Q: What does GGA-PBEsol give for BaSr2Ti3O9 (space group P-3m1) (+1% equibiaxial strain in (11-20))?
A: The strain energy is 2.785 meV atom⁻¹ and the avg. in-plane stress (+ = tension) is 3.644 GPa.

Q: What does r²SCAN give for Ti5CN4 (space group C2/m)?
A: The average volume per atom is 9.6 A^3/atom.

Q: What does PET-OMat-S (machine-learned potential) give for rock-salt PbSe (+1.6% equibiaxial strain in (001))?
A: The softest optical mode frequency at q = 0 (negative if unstable) is -34.27 cm^-1.

Task: estimate the GGA-PBEsol result for Pb2SnS2Se (space group Imm2) (+1.5% biaxial strain in the (001) plane).
Answer: longest S bond length in the first coordination shell 3.008 Å and strain perpendicular to the (001) plane -1.121 %

Q: What does GGA-PBEsol give for ZrTaNb2N4 (space group Pmm2) (-2% equibiaxial strain in (001))?
A: The average volume per atom is 10.5 A^3/atom.

Task: estimate the GGA-PBEsol result for Ta2O5 (space group I4/mmm) (at 7.5 GPa).
Answer: average volume per atom 18.0 A^3/atom
Experimentally, Ta2O5 (Pmmm) at ambient pressure has a volume of 12.73 Å³/atom (diffraction).

Task: estimate the r2SCAN+rVV10 result for SnSeO4 (space group Pnma).
Answer: m_e* 0.90 m0

Task: estimate the mBJ result for In2GaAlO6 (space group P-6m2) (remark: doubtful).
Answer: direction-averaged hole mass m_h (harmonic mean) 2.586 m0